- Ba2Cu3O4Cl2 (I4/mmm): vdW-DF2 lattice constant a 5.668 Å, lattice constant c 14.435 Å; vs experimental value: a = 5.514, c = 13.824 Å (polycrystal, 298 K, XRD Rietveld refinement)
- scheelite yttrium lithium fluoride: PBE lattice constant a 5.232 Å, lattice constant c 10.822 Å; vs experimental value: a = 5.18, c = 10.74 Å (tetragonal, single crystal)
- LuCo3B2 (P6/mmm): B3LYP lattice constant a 5.056 Å, lattice constant c 2.933 Å; vs experimental value: a = 4.959, c = 3.035 Å (diffraction)
- strontianite (strontium carbonate): vdW-DF2 lattice constant a 6.165 Å, lattice constant b 5.210 Å, lattice constant c 8.543 Å; vs experimental value: a = 6.023 Å (powder X-ray diffraction, on the paper's own axes)
- CeN (Fm-3m): r2SCAN lattice constant a 5.088 Å; vs experimental value: a = 5.019 Å (NaCl type, 298 K)
- FeB-type zirconium monosilicide: HSE06 lattice constant a 6.975 Å, lattice constant b 3.790 Å, lattice constant c 5.294 Å; vs experimental value: a = 6.968, b = 3.778, c = 5.291 Å (diffraction, on the paper's own axes)
- V5Si3 (I4/mcm): BEEF-vdW lattice constant a 9.395 Å, lattice constant c 4.721 Å; vs experimental value: a = 9.428, c = 4.755 Å (tetragonal)
- URu2Si2 (I4/mmm): PBEsol lattice constant a 4.101 Å, lattice constant c 9.474 Å; vs experimental value: a = 4.142, c = 9.559 Å (diffraction)